Q: What does HSE06@PBE give for O8 Si3 Zr1 (C2, monoclinic) (+4.5% shear, axes [010] and [100])?
A: The computed VBM–CBM gap is 6.90 eV.

Q: What does PET-OMat-S (machine-learned potential) give for Hf2 N6 Nb1 Zr3 (P3m1, trigonal)?
A: The ΔHf is -1.65 eV per atom.

Task: estimate the PW91 result for Cd1 Cs2 F6 Mo1 (Fm-3m, cubic).
Answer: magnetization M 0.20 μ_B/atom

Q: What does MACE-MPA-0 (machine-learned potential) give for B2 NiMn (Pm-3m, cubic)?
A: The Voigt–Reuss–Hill shear modulus is 67.32 GPa, the VRH-averaged elastic modulus E is 177.0 GPa, the elastic stiffness constant C11 is 195.3 GPa, the elastic stiffness constant C12 is 141.3 GPa, the elastic stiffness constant C44 is 122.0 GPa and the Poisson's ratio (Voigt–Reuss–Hill average) is 0.315.

Q: What does LAK give for Se5 V2 (Cmmm, orthorhombic) (remark: doubtful: it includes the strain energy of another functional's geometry)?
A: The E − E(I4/mmm) is -126.2 meV per atom.

Task: estimate the GGA-PBEsol result for CrVO4-type PVO4 (Cmcm) (no spin).
Answer: atomic volume 9.9 Å3/atom
In experiments on PVO4 (Cmcm), the volume is 10.65 Å³/atom (diffraction).

Q: What does GGA-PBEsol give for B2 ScAg (Pm-3m) (remark: without LO-TO splitting)?
A: The highest optical phonon frequency at Γ is 168 cm-1.

Q: What does GGA-PBEsol give for Hf1 Li8 O6 (R-3, rhombohedral) (+3.6% biaxial strain parallel to (0001), zero out-of-plane strain)?
A: The average electron effective mass is 0.62 m_0.

Task: estimate the r²SCAN result for Sr6Mn3SnO14 (Amm2).
Answer: computed k-mesh bandgap (can be wider than the actual bandgap, values under 0.1 eV given as 0) 0.00 eV

Task: estimate the r²SCAN result for cesium cadmium triiodide (Pm-3m, cubic).
Answer: atomic volume 42.9 Å3/atom

Q: What does r2SCAN+rVV10 give for rock-salt GeC (Fm-3m)?
A: The average electron speed at the Fermi level is 7.175 10⁵ m/s.

Q: What does GGA-PBEsol give for Ruddlesden-Popper Sr2SnO4 (I4/mmm) (+1.2% biaxial strain in the (100) plane) (remark: without LO-TO splitting)?
A: The highest optical phonon frequency at Γ is 719 cm-1.

Task: estimate the GGA-PBE result for Ba2 O6 Pb1 Zr1 (Fm-3m, cubic).
Answer: bulk elastic modulus 126 GPa

Task: estimate the HSE result for Cd2 Mn1 Se1 Te2 (Imm2, orthorhombic).
Answer: largest atomic spin magnetic moment 4.472 μB

Q: What does SevenNet-0 (machine-learned potential) give for Ag2InSn (P3m1) (-2% biaxial strain in the (0001) plane)?
A: The atomic volume is 22.4 Å3/atom.

Q: What does rVV10 give for S1 Te1 V1 (P3m1, trigonal)?
A: The electronic DOS in a window of about ±0.4 eV centered on the Fermi energy is 0.782 states/eV per atom, the spin polarization around the Fermi energy is 54.95 % and the largest atomic spin magnetic moment is 1.179 μB.

Task: estimate the MACE-MPA-0 (machine-learned potential) result for vanadium diarsenide (P6_222, hexagonal).
Answer: ΔHf -0.08 eV per atom

Q: What does GGA-PBEsol give for BaPbTi2O6 (Amm2) (on the lattice of BaPbSn2O6)?
A: The lowest Γ-point phonon frequency excluding acoustic modes (imaginary reported as negative) is -197.2 cm-1.

Task: estimate the GGA-PBEsol result for Ge1 Mg2 O6 Si1 (R3, rhombohedral) (R3 ordered phase, 12% dissimilar pairs).
Answer: direction-averaged hole mass mh (harmonic mean) 2.302 m_0

Q: What does HSE06@PBE give for InAlPSb (Pmm2) (-2% uniaxial strain along [001])?
A: The computed VBM–CBM gap is 0.93 eV.

Q: What does r2SCAN+SOC give for Ge6 Si1 Sn5 (P31m, trigonal)?
A: The atomic volume is 27.3 Å3/atom.

Task: estimate the RPBE result for Ga1 In2 O6 Sc1 (R3, rhombohedral) ((10-10)-plane biaxial strain: +3%).
Answer: computed VBM–CBM gap 2.21 eV

Q: What does r²SCAN give for yttrium chromite (Pm-3m, cubic) (in the unit cell of YTiO3)?
A: The computed VBM–CBM gap is 1.02 eV.

Task: estimate the SCAN result for Ag1 Li1 (P3m1, trigonal).
Answer: electronic DOS in a window of about ±0.2 eV centered on the Fermi energy 0.325 states/eV per atom and average electron speed at the Fermi level 10.12 10⁵ m/s

Task: estimate the GGA-PBEsol result for monoclinic sodium hydroxide (P2_1/m, monoclinic) (+1.5% uniaxial deformation along [010]).
Answer: first-shell Na bond distance (max.) 2.788 Å and average transverse strain -0.298 %

Q: What does GGA-PBE give for B2 NiGa (Pm-3m, cubic) ((110)-plane biaxial strain: -2%)?
A: The electronic DOS in a window of about ±0.2 eV centered on the Fermi energy is 0.415 states/eV per atom and the average electron speed at the Fermi level is 7.383 10⁵ m/s.

Q: What does PET-MAD-S 1.6 (machine-learned potential) give for N1 Nb1 O1 (I4_1md, tetragonal) ((001)-plane biaxial strain: +3%)?
A: The atomic volume is 13.3 Å3/atom.
In experiments on unstrained N1 Nb1 O1 (P21/c), the volume is 10.65 Å³/atom (diffraction).

Task: estimate the rev-vdW-DF2 result for Al1 As1 N1 P1 (P3m1, trigonal).
Answer: ΔHf -0.42 eV per atom

Q: What does SevenNet-l3i5 (machine-learned potential) give for In2GaAlSe6 (P-6m2)?
A: The ΔHf is -0.46 eV per atom.

Q: What does GGA-PBE give for Co2AgCu2 (R-3m) (+2.4% biaxial strain in the (0001) plane)?
A: The (0001) out-of-plane strain is -1.638 %.

Q: What does GGA-PBE give for a nanosheet of Hf1 Se1 Te1 (in-plane εxx = εyy = +1.2%)?
A: The E_vac − E_VBM is 4.76 eV.

Q: What does LDA give for Bi1 S3 Sb1 (Immm, orthorhombic) (6 GPa)?
A: The computed VBM–CBM gap is 0.00 eV.